First-principles data

crystal	symmetry	system	experiment	theory	remark	result
cubic Sr (strontium)	#225	-	longitudinal speed of sound 2780 m/s, or 2.78 km/s (293 K), transverse speed of sound 1520 m/s, Debye temperature 147 K (fcc)	optB88-vdW	-	longitudinal sound velocity 2.85 km s⁻¹; transverse sound velocity 1.62 km s⁻¹; Debye temp. 133 K
paraelectric antimony sulfoiodide	-	-	SbSI (phase not stated): electronic permittivity 10 (along c, 295 K)	HSE	-	high-frequency dielectric constant ε∞ 7.31
cubic RuSe2 (ruthenium diselenide)	#205	structure relaxed at the r²SCAN level	-	LAK	-	theoretical smallest valence-to-conduction band separation at the same k-point 0.96 eV
wurtz-stannite CdCu2S4Si	-	-	a = 7.609, b = 6.481, c = 6.249 Å (single crystal, 296 K, single-crystal XRD, on the paper's own axes)	r2SCAN+rVV10	-	lattice parameter along the a axis 7.581 Å; lattice parameter b 6.406 Å; c-axis length 6.219 Å
hexagonal copper(II) selenide	-	-	volume 19.31 Å³/atom (diffraction)	PBE0	-	volume per atom 20.2 Å³ per atom
CaZn2P2	P-3m1	-	a = 4.038, c = 6.836 Å (trigonal P-3m1 Zintl phase, powder X-ray diffraction refinement)	vdW-DF-cx	-	lattice parameter along the a axis 3.997 Å; c-axis length 6.730 Å
rock-salt silver bromide	#225	-	bulk modulus 43.81 GPa (195 K)	revPBE	-	bulk modulus 30 GPa
tetragonal GdRh2Si2	#139	-	a = 4.042, c = 9.986 Å (ThCr2Si2-type tetragonal, powder X-ray diffraction)	HSE	-	lattice parameter along the a axis 4.038 Å; c-axis length 9.999 Å
delta-titanium hydride	-	-	volume 7.42 Å³/atom (diffraction)	rev-vdW-DF2	-	volume per atom 7.1 Å³ per atom
B2 CoAl	Pm-3m	-	a = 2.87 Å (β, cP2)	revTPSS	-	lattice parameter along the a axis 2.821 Å
CsYZnSe3	Cmcm	on the r2SCAN+rVV10 structure	band gap 2.41 eV (orthorhombic, single crystal, (010) face)	DD-r2SCANH with spin-orbit coupling	-	theoretical band gap 3.62 eV
orthorhombic chrome carbide	-	-	-	RPBE	-	magnetic moment per atom 0.00 μB per atom
orthorhombic SbSeI (antimony selenoiodide)	#62	-	a = 8.698, b = 4.127, c = 10.412 Å (structure determination, on the paper's own axes)	BLYP	it relaxed far from the starting structure	lattice parameter along the a axis 11.148 Å; lattice parameter b 4.356 Å; c-axis length 13.399 Å
B2 MgAg	Pm-3m	-	a = 3.31 Å (CsCl type, 298 K)	GGA-PBEsol	-	lattice parameter along the a axis 3.283 Å
rock-salt AgCl	Fm-3m	-	electronic permittivity 4 (table mostly at 300 K)	PBE0	-	high-frequency dielectric constant ε∞ 4.06
CrB-type niobium monoboride	-	-	Debye temperature 566 K (calorimetric, traces of Nb3B2, low-temperature specific heat)	RPBE	-	longitudinal sound velocity 8.33 km s⁻¹; transverse sound velocity 5.13 km s⁻¹; Debye temp. 743 K
triclinic silver dimolybdate	-	-	volume 13.37 Å³/atom (diffraction)	r2SCAN+D3	-	volume per atom 13.0 Å³ per atom
rhombohedral Ni3TeO6 (nickel orthotellurate)	#146	-	optical gap 2.6 eV (roughly, the onset of strong interband transitions, at 4.2 and 300 K, from optical transmittance, on a single crystal)	PBE+D3	D3 may have made this false	theoretical smallest valence-to-conduction band separation at the same k-point 0.52 eV
hexagonal lanthanum bromide	-	-	formation enthalpy -208 kcal/mol, or -2.25 eV/atom (298 K)	PBE+D3	-	formation energy -2.05 eV/atom
monoclinic In2Li2S6Si	#9	-	-	HSE06+D3	-	formation energy -1.02 eV/atom
KSi2P3	C2/c	-	-	GGA-PBE	-	formation energy -0.37 eV/atom
α-lithium orthoborate	-	-	-	r2SCAN+D4	-	lattice parameter along the a axis 3.226 Å; lattice parameter b 9.118 Å; c-axis length 8.247 Å; interaxial angle β 100.90 deg
monoclinic PbSiO3 (lead metasilicate)	#13	-	a = 11.195, b = 7.037 Å (single crystal, single-crystal X-ray diffraction, on the paper's own axes)	SCAN	-	lattice parameter along the a axis 11.186 Å; lattice parameter b 7.029 Å; c-axis length 12.964 Å; interaxial angle β 119.61 deg
fct iron platinum	-	-	volume 13.70 Å³/atom (diffraction)	vdW-DF-cx	-	volume per atom 13.5 Å³ per atom
orthorhombic Ba2InSbSe5	#36	based on the r²SCAN-rVV10 crystal structure	-	QSGW with the vertex	-	theoretical smallest valence-to-conduction band separation at the same k-point 2.45 eV
cubic Ba4NaO12Sb3	#229	-	volume 14.18 Å³/atom (298 K, diffraction)	r2SCAN0	-	volume per atom 14.0 Å³ per atom
orthorhombic Ru2Si3 (ruthenium sesquisilicide)	#60	-	a = 10.991, b = 8.905, c = 5.495 Å (diffraction, on the paper's own axes)	GGA-PBE	-	lattice parameter along the a axis 11.130 Å; lattice parameter b 9.003 Å; c-axis length 5.567 Å
CsCl-type HoRh	-	-	volume 19.26 Å³/atom (diffraction)	optB86b-vdW	-	volume per atom 19.2 Å³ per atom
cubic NbRh3	#221	-	-	MS2	-	c33 451 GPa; c44 205 GPa; c66 205 GPa
monoclinic Na2Ti3O7 (sodium trititanate)	#11	-	-	revTPSS	without LO-TO splitting	top zone-centre optical mode 884 cm-1
B2 TiCo	Pm-3m	-	bulk modulus 154 GPa	MS2	-	bulk modulus 168 GPa
cotunnite (lead chloride)	-	-	volume 25.91 Å³/atom (diffraction)	BLYP	-	volume per atom 53.9 Å³ per atom